First-principles data

Q: What does r2SCAN+rVV10 give for VOTe (space group Pmn21) (on the lattice of VOSe)?
A: The calculated E_gap is 0.00 eV.

Q: What does PBE0@PBE give for SnGeSeTe (space group R3m) (+0.5% biaxial strain in the (11-20) plane)?
A: The calculated E_gap is 1.08 eV.

Q: What does PBE0@PBE give for ordered In0.5Ga0.5S0.25Se0.75 (space group P3m1) ((0001)-plane biaxial strain: -2%)?
A: The calculated E_gap is 2.19 eV.

In the lab, TiTe2 (P-3m1) at ambient pressure shows a band gap of 0 eV (metallic, no gap).
Q: What does DFT (LDA) give for CdI2-type TiTe2 (at 4 GPa)?
A: The calculated E_gap is 0.00 eV.

Task: estimate the DFT-HSE06 result for In4Ga2PSb5 (space group P3m1).
Answer: calculated E_gap 0.00 eV

Task: estimate the DFT-PBE result for Co3Ni2Si10 (space group R-3m) ((11-20)-plane biaxial strain: -1.6%).
Answer: calculated E_gap 0.00 eV

Q: What does PBEsol+D3 give for GaAlS3 (space group Cm)?
A: The calculated E_gap is 1.19 eV.

Task: estimate the DFT (LDA) result for ordered AlAs0.5Sb0.5 (space group P-4m2).
Answer: calculated E_gap 0.62 eV

Task: estimate the HSE06+SOC result for AlGaCO (space group R3m) (at 20 GPa) (remark: doubtful: so small a gap may close between the k-points).
Answer: calculated E_gap 0.07 eV

Q: What does HSE06@PBE give for Mg2SnGeO6 (space group R3)?
A: The calculated E_gap is 3.82 eV.

In the lab, BN (P-6m2) shows an optical gap of 6.04 eV (deep-UV cryogenic micro-photoluminescence of the exciton).
Task: estimate the rVV10 result for BN (space group P-6m2).
Answer: calculated E_gap 4.29 eV

When Hf0.5Ti0.5O2 (orthorhombic, Pbcn) is measured, the optical gap is 3.42 eV (nanostructure, nanocrystalline sputtered film, allowed indirect transition, optical transmission).
Q: What does DFT-PBEsol give for ordered Hf0.5Ti0.5O2 (space group Pc)?
A: The calculated E_gap is 3.12 eV.

Q: What does DFT-PBEsol give for Cu3In2ScO6 (space group P-3m1)?
A: The calculated E_gap is 0.52 eV.

Task: estimate the DFT-r2SCAN result for MgSnAs2 (space group I-42d) (constrained to the MgGeAs2 lattice).
Answer: calculated E_gap 1.37 eV

Measurements on Pb0.5Sr0.5TiO3 (alloy) find an optical gap of 3.55 eV (film).
Task: estimate the DFT-PBE result for PbSrTi2O6 (space group Fm-3m) (constrained to the BaSrTi2O6 lattice).
Answer: calculated E_gap 1.91 eV

Experiment gives Cd0.25Zn0.75S (alloy, P63mc) a band gap of 3.2 eV (film, optical absorption).
Q: What does HSE06@PBE give for ordered Cd0.25Zn0.75S (space group P-43m)?
A: The calculated E_gap is 2.93 eV.

Q: What does DFT-PBEsol give for ordered Sn0.5Ge0.5 (space group P3m1) ((0001)-plane biaxial strain: +2.4%, cell clamped out of plane)?
A: The calculated E_gap is 0.00 eV.

Q: What does DFT-PBE give for SnGe2 (space group P-6m2) ((0001)-plane biaxial strain: +2%, cell clamped out of plane)?
A: The calculated E_gap is 0.00 eV.

Task: estimate the LAK result for ordered MoSe1.25S0.75 (space group Cm) (ε_[010] = -0.5%, uniaxial).
Answer: calculated E_gap 1.06 eV

Q: What does BLYP give for TlPbI2Br (space group P4/mmm) (at 3 GPa)?
A: The calculated E_gap is 1.23 eV.

Q: What does r2SCAN+D3(BJ) give for ordered AlSe0.5S0.5 (space group P3m1)?
A: The calculated E_gap is 1.57 eV.

Task: estimate the PBE0@PBE result for ordered In0.5Al0.5Sb (space group R3m) (ε_[0001] = -3%, uniaxial).
Answer: calculated E_gap 1.36 eV

Task: estimate the SCAN result for Pb3Sn2S5 (space group C2/m) (remark: doubtful: the gap is so narrow that the bands may be crossed or inverted).
Answer: calculated E_gap 0.07 eV

Q: What does HSE06@PBE give for AlTaO4 (space group C2/m)?
A: The calculated E_gap is 5.98 eV.

Experimentally, ZrSiO4 (body-centred tetragonal, I41/amd) has a band gap of 6.5 eV (approximate).
Q: What does WC give for ZrSiO4 (space group R-3m)?
A: The calculated E_gap is 4.25 eV.

Task: estimate the DFT-r2SCAN result for ordered W0.75Mo0.25O3 (space group Pmm2) (ε_[010] = +3%, uniaxial).
Answer: calculated E_gap 0.63 eV

Experimentally, unstrained ZnO (P63mc) has a band gap of 3.4 eV (0 K).
Task: estimate the HSE06@PBE result for B4 ZnO (+3% shear deformation between [11-20] and [0001]).
Answer: calculated E_gap 2.64 eV

Experimentally, Mg0.5Zn0.5O (alloy) has a band gap of 4.5 eV (film).
Task: estimate the SCAN result for ordered Mg0.5Zn0.5O (space group P-4m2) ((001)-plane biaxial strain: -1%).
Answer: calculated E_gap 2.47 eV

Task: estimate the DFT-PBEsol result for ordered YIn0.5Ga0.5O3 (space group P-6m2).
Answer: calculated E_gap 2.09 eV

Task: estimate the DFT-PBEsol result for Ag3Co3Sn2 (space group R3m) (antiferromagnetic order between adjacent (10-10) planes).
Answer: calculated E_gap 0.00 eV

Q: What does HSE06@PBE give for Zn3O2S (space group Imm2) (at 12 GPa)?
A: The calculated E_gap is 1.94 eV.

Measurements on CdTe (P63mc) find a band gap of 1.47 eV (film, UV-Vis absorption).
Q: What does r2SCAN+rVV10 give for wurtzite CdTe (space group P63mc)?
A: The calculated E_gap is 1.07 eV.